Within PBEsol, an atomically thin sheet of Bi1 Sb1 Se3 is found to have an electron affinity of 5.03 eV. Within HSE06@PBE, a film, in (100) orientation, of Al2 O3 (~12 Å thick, outermost Al replaced by Ga) is found to have an electron affinity of 2.99 eV. A (110) slab of CsCl-type TlI (slab thickness = 14.9 Å) was studied in LDA, where its electron affinity equals 4.14 eV. Measurements on TlI (Cmcm) find an electron affinity of 3 eV (p-type). A (100) slab of low cristobalite (SiO2) (slab thickness = 10.2 Å) was studied in LDA, where its electron affinity equals 5.15 eV. Experiment gives SiO2 (amorphous) an electron affinity of 0.9 eV (300 K, approximate). Within LDA, a (11-20) slab of S1 Te1 Zn2 (R3m) (slab thickness = 8.1 Å) is found to have an electron affinity of 3.62 eV. An atomically thin sheet of α-Bi2Se3 (2 ML) was studied in r2SCAN+D3(BJ), where its electron affinity equals 5.02 eV. Within PBEsol, the (11-20) surface of GaAl2Sb3 (P3m1) (4.4 Å film) is found to have an electron affinity of 3.57 eV. The (100) surface of beta-Ga2O3 (C2/m) (11.9 Å film) was studied in revPBE, where its electron affinity equals 4.78 eV. When it is measured, the electron affinity is 4 eV (single crystal, (100) face, photoemission spectroscopy).